Calculated properties

MgSnH6 [P312]
functional: PBEsol
remark: doubtful
mean high-frequency relative permittivity: 5.847
n_avg (long-wavelength limit, mean over directions): 2.418

BaSr2FeO5 [Immm], spins alternating (110) planes
functional: SCAN+rVV10
remark: doubtful
magnetic moment: 0.11 μ_B/atom

K2NaLaF6 [P4/mcc]
functional: BLYP+D3
effective mass of electrons: 0.57 m₀

cubic CsPbBr3 [Pm-3m], +1% uniaxial strain along [110]
functional: LDA
directional harmonic mean hole mass ⟨1/mh*⟩⁻¹: 0.106 m₀
strain energy: 0.155 meV atom⁻¹
σ (uniaxial, tension positive): 0.131 GPa
experimental value: unstrained CsPbBr3 (Pnma): hole mass = 0.24 m_e (single crystal, angle-resolved photoelectron spectroscopy)

Na2AlBO4 [I-4]
functional: PBEsol
ΔHf: -2.40 eV per atom

TiNiAgAl [F-43m]
functional: vdW-DF-cx
remark: without LO-TO splitting
highest optical phonon frequency at Γ: 334 cm-1

HgAsP [C2]
functional: LDA
mean density of states in a window of roughly ±0.2 eV centred on EF: 0.312 states/eV per atom

GaAl7P2As6 [Pm]
functional: HSE06
calculated direct band gap: 2.127 eV

C10H5FN2 [P-1]
functional: HSE06+D3(BJ)
atomic volume: 11.2 Å^3/atom
experimental value: volume = 11.77 Å³/atom (293 K, diffraction)

NbRu5CoAl5 [I-4m2], at 9 GPa
functional: HSE12s
calculated bandgap: 0.00 eV

Sr2BiNbO6 [C2/m]
functional: HSE06+BSE
index of refraction n at a wavelength of 589 nm accounting for electron-hole attraction: 2.597

LiNbO3-type ZnSnO3 [R3c]
functional: HSE06
atomic volume: 11.3 Å^3/atom

Mo2Cr3Fe [R-3m], on the lattice of Nb2Cr3Fe
functional: r2SCAN
magnetic moment: 0.55 μ_B/atom

Ge2Bi2S5 [P3m1], P3m1 order with 21% unlike pairs
functional: HSE06
calculated bandgap: 0.00 eV

Ag2O [Imma]
functional: N12
remark: doubtful: it includes the strain energy of another functional's geometry
ΔHf: 0.06 eV per atom
experimental value: Ag2O (Pn-3m): formation enthalpy = -0.1056 eV/atom (298 K)

La2NSeF [C2/m]
functional: PET-MAD-S 1.6 (machine-learned potential)
atomic volume: 22.2 Å^3/atom